Crystal & Space group & System & Functional & Remark & Result & observed \\
\hline
MnP(100) surface & Pnma & thickness t = 10.3 Å & CHGNet 0.3.0 (machine-learned potential) & - & surface energy 1.24 J/m2 & - \\
SnGeSeTe & R3m & - & rev-vdW-DF2 & - & elastic constant C33 38.38 GPa; elastic constant C44 26.62 GPa; Poisson's ratio (Hill average) 0.243; longitudinal speed of sound in a polycrystal 3.354 km/s; transverse speed of sound in a polycrystal 1.955 km/s; elastic Debye temperature 210.4 K & - \\
AlN(11-20) surface & - & thickness t = 4.7 Å & PBE0@PBE & - & electron affinity 2.70 eV & AlN (wurtzite, P63mc): electron affinity = 1.9 eV (298 K) \\
Ge & - & - & DFT (LDA) & - & volume 21.8 Å³/atom & volume = 22.64 Å³/atom (298 K, diffraction) \\
In$_{2}$TeSe & R3m & isolated sheet, 2 layers thick & PBE+D3(BJ) & - & cleavage energy 0.32 J/m2 & - \\
hcp Ti(11-20) surface & - & thickness t = 4.3 Å & DFT-PBEsol & - & mean distance to the nearest neighbour 2.705 Å; distance between the film's outermost nuclei 2.721 Å; shortest distance between two atoms 2.705 Å & - \\
Ba2CdAs2 & Cmc21 & - & HSE06@PBE & - & computed smallest direct gap 1.060 eV & - \\
Fe$_{2}$S$_{3}$(0001) surface & R-3c & thickness t = 6.9 Å & DFT-PBEsol & doubtful & surface energy 1.46 J/m2 & - \\
TiHfO$_{4}$(001) surface & P2$_{1}$ & thickness t = 5.1 Å & LDA+U & - & ionization energy 4.95 eV & - \\
GaInN$_{2}$ & - & (11-20)-oriented slab, around 8 Å in thickness, indices relative to the ordered structure's axes, outermost In exchanged for Sc & DFT (LDA) & - & computed band gap 1.46 eV & - \\
alpha-PbO & P4/nmm & isolated sheet, 2 layers thick & PBE0@PBE & - & ionization energy 5.39 eV & - \\
Ge3SiO8 & C2 & In substituting for Ge (site 2 of 2), 1 in 6 & mBJ & - & net spin moment of the cell 1 μB; largest spin moment on one atom 0.478 μB & - \\
IrCo$_{2}$RuSi$_{8}$ & Cmmm & - & DFT-PBEsol & - & density of states within about 0.4 eV of the Fermi level 0.376 states/eV per atom & - \\
geikielite (TiMgO$_{3}$) & R-3 & (0001) surface plane, thickness t = 18.5 Å & HSE03 & - & computed band gap 4.99 eV & bulk TiMgO3 (R-3): band gap = 3.7 eV (298 K) \\
CdSn$_{2}$SeTe$_{2}$(010) surface & P2$_{1}$/m & thickness t = 6.6 Å & DFT-PBE & - & computed band gap 0.49 eV & - \\
PdK$_{2}$As$_{2}$ & Cmcm & - & RPBE & - & computed band gap 0.75 eV & - \\